First-principles data

Calculations on TaVIn (Imma) with MACE-MPA-0 (machine-learned potential) yield an incompressibility of 149 GPa.
Calculations on beta-cristobalite silica (I-42d) with DFT-PBEsol yield an incompressibility of 22 GPa. Experiment gives SiO2 (rutile type, P42/mnm) a bulk modulus of 313 GPa (single crystal, single-crystal XRD compression).
With DFT-PBEsol, we obtain for MnAu7 (I4/mmm) an incompressibility of 165 GPa.
With HSEsol, we obtain for In2AlNSb2 (P3m1) an incompressibility of 62 GPa.
With PET-OMat-S (machine-learned potential), we obtain for SrCa2O3 (P-3m1) an incompressibility of 96 GPa.
With PET-OMat-S (machine-learned potential), we obtain for HfIr4Al3 (P4/mmm) an incompressibility of 219 GPa.
With DFT-PBEsol, we obtain for Sr2TlIO6 (R3) an incompressibility of 54 GPa.
With DFT-PBEsol, we obtain for ordered In0.25Ga0.75Sb (Cm) an incompressibility of 49 GPa.
With DFT-PBEsol, we obtain for Sc2InGa3N6 (Pm) an incompressibility of 209 GPa.
With PET-OMAD-S (machine-learned potential), we obtain for ScIn2N3 (Imm2) an incompressibility of 134 GPa.
With PET-OMat-S (machine-learned potential), we obtain for In4AlAs5 (I-4m2) an incompressibility of 52 GPa.
Calculations on TiV2MoO6 (R3) with DFT-PBEsol yield an incompressibility of 222 GPa.
Calculations on In2AlGaAs2Sb2 (Pm) with DFT-HSE06 yield an incompressibility of 56 GPa.
Calculations on Co2P2SeS (P2_1) with PET-OMat-S (machine-learned potential) yield an incompressibility of 141 GPa.
With PET-OMAD-S (machine-learned potential), we obtain for Ti3ZnAl2 (Cmmm) an incompressibility of 108 GPa.
Calculations on Ga3AlN3Sb (Amm2) with DFT-PBEsol yield an incompressibility of 106 GPa.
With PET-OMAD-S (machine-learned potential), we obtain for LiBiSSe (R3m) an incompressibility of 41 GPa.
With SevenNet-0 (machine-learned potential), we obtain for CsRb3TeSe (I2_12_12_1) an incompressibility of 12 GPa.
Calculations on Ba2AlGa3O8 (P1) with MACE-MPA-0 (machine-learned potential) yield an incompressibility of 74 GPa.
With DFT-PBEsol, we obtain for LaScZn2 (P4/mmm) an incompressibility of 65 GPa.
Calculations on MgCd5S4Se2 (Cm) with DFT-PBEsol yield an incompressibility of 57 GPa.
With DFT-PBEsol, we obtain for CsRbN3I (P42_12) an incompressibility of 15 GPa.
Calculations on Sc3Ru2Ga (P4/mmm) with PET-OMat-S (machine-learned potential) yield an incompressibility of 111 GPa.
Calculations on Sc3InO (Pm-3m) with DFT (LDA) yield an incompressibility of 118 GPa.